Calculated properties

Sr2Ni4Mg5Zn (space group Cmmm) was studied in GGA-PBEsol (remark: doubtful: the cell and its end members may not have kept one structure), where its alloy formation enthalpy from the P6/mmm parent compounds SrNi2Zn3 and SrNi2Mg3 equals -1.516 meV atom⁻¹.
Within r2SCAN+SOC, the Ga3V5 (1 0 0) surface (space group I-4m2) (slab thickness = 9.1 Å) is found to have an electronic density of states near the Fermi level (within about 0.2 eV) of 0.793 states/eV per atom.
Within HSE, the Au6RuHf2 (0 0 1) surface (space group C2/m) (slab thickness = 12.4 Å) is found to have a work function Φ of 4.50 eV.
The point defect Cd_{Ta} (site 2 of 2) in 6R-TaS2 (sublattice concentration 1/8) was studied in HSE (remark: doubtful: it includes the strain energy of another functional's geometry), where its substitution energy E_sub equals 4.18 eV.
AlNi7 (space group I4/mmm) was studied in r2SCAN+rVV10, where its electronic density of states near the Fermi level (within about 0.2 eV) equals 0.961 states/eV per atom, its spin polarization around the Fermi energy equals -59.27 % and its maximum site-projected spin moment equals 0.752 μB.
The point defect Cd_{Ta} in C15 V2Ta (space group Fd-3m) (sublattice concentration 1/8) was studied in optB88-vdW, where its electronic density of states near the Fermi level (within about 0.4 eV) equals 1.031 states/eV per atom.
Rh3ScY2 (space group Cmmm) was studied in HISS (remark: doubtful), where its electronic density of states near the Fermi level (within about 0.2 eV) equals 0.281 states/eV per atom.
Within r2SCAN+rVV10, Co substituting for Pd (next to 3 Ag, 6 Pd and 5 Sc) in Sc3Pd4Ag (space group R-3m) (1 in 16) is found to have a substitution energy E_sub of 1.77 eV.
The point defect Cl_{O} in cubic perovskite NbBaO3 (space group Pm-3m) (sublattice concentration 1/24) was studied in HSE, where its substitution energy E_sub equals 4.73 eV.
The (100) surface of AgCuIn2Te4 (space group I-42m) (9.5 Å film) was studied in HSE, where its theoretical E_gap equals 0.97 eV.
The neutral point defect Hf_{Sc} in CuHfSc (space group I4mm) (27-atom supercell, referenced to the pure elements) was studied in PET-OMat-S (machine-learned potential), where its ΔEf equals -0.18 eV.
Within WC, the Hg2CdS3 (1 0 0) surface (space group I-4m2) (slab thickness = 8.3 Å) is found to have an electron affinity of 4.73 eV.
CrAlF6 (space group R-3) was studied in r²SCAN, where its atomic volume equals 11.2 A^3/atom.
Within HSE06+D3, the point defect Ge_{S} (site 1 of 8) in AsS2 (space group P21) (sublattice concentration 1/16) is found to have a theoretical widest band gap in the vicinity of the Fermi level of 1.426 eV and a theoretical energy separation between the highest filled and lowest empty states of 1.426 eV.
Within r2SCAN+D3(BJ), K2HOCl (space group P21/m) is found to have an atomic volume of 20.4 A^3/atom.
Within HSE, the neutral point defect V_{S} in SnAgBaNaS4 (space group I-4) (32-atom supercell, referenced to the pure elements) (remark: doubtful: it includes the strain energy of another functional's geometry) is found to have a ΔEf of 1.67 eV.
Within LDA, the point defect Bi_{Te} (site 2 of 2) in Ga2InTeSe2 (space group P3m1) (sublattice concentration 1/8) (remark: doubtful: it includes the strain energy of another functional's geometry) is found to have a substitution energy E_sub of 1.38 eV.
TiPo (space group P63/mmc) was studied in LDA, where its electronic density of states near the Fermi level (within about 0.4 eV) equals 0.937 states/eV per atom.
Within r2SCAN+D4, the Cu2BeI4 (1 0 1) surface (space group I-42m) (slab thickness = 5.3 Å) is found to have a surface formation energy of 0.20 J m-2.
Within vdW-DF-C09, Cu substituting for Au in PdAu (space group C2/m) (1 in 18) is found to have an electronic density of states near the Fermi level (within about 0.4 eV) of 0.932 states/eV per atom.
Within mBEEF, Ti4CP2N (space group P-3m1) is found to have an electronic density of states near the Fermi level (within about 0.4 eV) of 0.401 states/eV per atom.
Ni substituting for Zn (site 4 of 7) in MgZn7O8 (space group R3m) (1 in 21) was studied in HSE (remark: doubtful: it includes the strain energy of another functional's geometry), where its substitution energy E_sub equals 0.72 eV.
A slab cut parallel to the (001) plane of AlIrMo (approximately 11 Å in thickness, {10-10}-oriented in the parent hexagonal frame, germanium in place of the outermost aluminum) was studied in HISS, where its electronic density of states near the Fermi level (within about 0.2 eV) equals 0.316 states/eV per atom.
Within r²SCAN, Sn11Ba4Ge (space group Imm2) is found to have a transverse elastic wave velocity in the polycrystal of 1.934 km s⁻¹ and a θD from elastic constants of 203.0 K.
Experimentally, RuB2 (Pmmn) has a bulk modulus of 281 GPa (X-ray diffraction under pressure). orthorhombic RuB2 was studied in MACE-MPA-0 (machine-learned potential), where its bulk elastic modulus equals 302 GPa.
Within optB88-vdW, the (110) surface of LaAuCuGa2 (space group P4/nmm) (6.5 Å film) (remark: doubtful: it includes the strain energy of another functional's geometry) is found to have a surface formation energy of 1.30 J m-2.
the rock-salt NpS (0 0 1) surface (slab thickness = 5.4 Å) was studied in PBEsol+D4, where its work function Φ equals 3.09 eV.
Within r²SCAN, the point defect Sn_{Al} (site 1 of 4) in Al4InP2As3 (space group Imm2) (sublattice concentration 1/12) is found to have a lattice constant a of 4.033 angstrom, a length of lattice vector b of 4.059 angstrom, a length of lattice vector c of 28.53 angstrom, a mean dopant–neighbour distance over the 4 closest atoms of 2.632 angstrom and a per-atom volume change ΔV/V0 of 1.975 %.
Within GGA-PBEsol, SnVNbTi (space group F-43m) (remark: without LO-TO splitting) is found to have an ω_max(Γ) of 267 cm-1.
Within r2SCAN+SOC, Th5Pb4 (space group P63/mcm) is found to have an electronic density of states near the Fermi level (within about 0.4 eV) of 0.772 states/eV per atom.
Experimentally, NiBaO3 (P63/mmc) has a volume of 13.20 Å³/atom (diffraction). Within r2SCAN+rVV10, hexagonal perovskite NiBaO3 is found to have an atomic volume of 13.0 A^3/atom.
Within r2SCAN+rVV10+SOC, Cu2CaGeSe4 (space group I-42m) is found to have a CBM effective mass of 0.17 mₑ.